Task: estimate the HSE06 result for alpha-PbF<sub>2</sub> (Pnma).
Answer: cell volume per atom 16.6 Å3/atom
Experimentally, PbF2 (Pnma) has a volume of 15.91 Å³/atom (diffraction).